Computed values

| Crystal | Space group | measured | Theory | Remark | Cell volume per atom [Å3/atom] |
|---|---|---|---|---|---|
| RbAuCl4 | C2/c | volume 29.33 Å³/atom (diffraction) | rev-vdW-DF2 | - | 28.7 |
| rocksalt LaSb | - | volume 34.35 Å³/atom (diffraction) | r²SCAN+D3 | - | 34.8 |
| P2Se5 | P21/c | volume 26.97 Å³/atom (295 K, diffraction) | PBEsol | - | 25.1 |
| tetragonal Na₃SbS₄ | #114 | volume 23.39 Å³/atom (diffraction) | SCAN | - | 22.9 |
| FeGe(OH)₆ | #1 | - | PBE0 | - | 7.6 |
| tetragonal Pt₂Si | - | volume 15.49 Å³/atom (diffraction) | r²SCAN+D3 | - | 15.2 |
| 2H-MoSe2 | P63/mmc | - | AM05 | it relaxed far from the starting structure | 36.4 |
| GdC2 | I4/mmm | - | PBEsol | - | 14.0 |
| B1 CdO | - | volume 12.95 Å³/atom (diffraction) | revTPSS | - | 13.1 |
| La₅Ge₃ | #193 | - | PBE+D3 | - | 29.4 |
| SmScO3 | Pnma | volume 12.70 Å³/atom (diffraction) | B3LYP | - | 13.0 |
| ScCu₂ | #139 | - | vdW-DF2 | - | 16.4 |
| GdIr2 | Fd-3m | volume 17.93 Å³/atom (diffraction) | r²SCAN0 | - | 17.8 |
| LiCaAlF₆ (LiCAF) | - | volume 11.63 Å³/atom (diffraction) | HSE06 | - | 11.7 |
| BaMn₂P₂ | #139 | volume 21.29 Å³/atom (diffraction) | LAK | - | 22.5 |
| CaZn₂N₂ | #164 | - | rev-vdW-DF2 | - | 12.3 |